First-principles data

## Zn$_3$MgO$_4$(100) surface (I4/mmm), 6.4 Å film
DFT (PBEsol) results
surface energy: 0.8 J/m²

## A15 AuTa$_3$
TM results
remark: doubtful: the average over energy may be far from the value at the Fermi level itself, and can even change the other way
density of states within about 0.4 eV of the Fermi level: 1.119 states/eV per atom

## Sn$_2$Cd$_2$AsSb$_3$ (C2), bismuth incorporated on the cadmium sublattice (Bi$_{Cd}$), 1 in 8
hybrid DFT (HSE06) results
remark: doubtful
substitution energy: 1.7 eV

## Cd$_3$Mg$_2$S$_4$Te (R3m)
hybrid DFT (HSE06) results
formation energy: -1.0 eV per atom

## B2 TiRu (Pm-3m)
DFT (r2SCAN) results
formation energy: -0.8 eV per atom
experiment: formation enthalpy = -154 kJ/mol (calorimetry)

## Nb4W3 (Fmmm)
BEEF-vdW results
density of states within about 0.4 eV of the Fermi level: 0.831 states/eV per atom

## K$_6$AsBi(11-20) surface (P-6m2), 5.9 Å film
WC results
electron affinity: 0.8 eV

## La3NiCu3 (C2/m), (100) surface, 10.0 Å film
SOGGA results
work function: 3.0 eV

## InSc$_2$N(001) surface (Cmcm), 11.2 Å film
HSE12 results
calculated band gap: 0.0 eV

## calcium ruthenium trioxide, (001) surface slab, about 8 Å thick, with Se for the outermost O
DFT (PBEsol) results
mean distance to the nearest neighbour: 2.075 Å
height between the outermost atoms: 9.256 Å
distance from a replaced site to the nearest atom of the rest of the film: 2.341 Å

## Al$_7$P$_6$As (R3m), neutral missing phosphorus atom (v$_{P}$) (site 3 of 6), 56-atom cell, from the pure elements
DFT (r2SCAN) results
formation energy: 4.5 eV

## Ge$_2$SSe (Pmc2$_1$), two-dimensional structure, 1 layer
DFT-LDA results
remark: doubtful
mean electron effective mass: 0.14 electron masses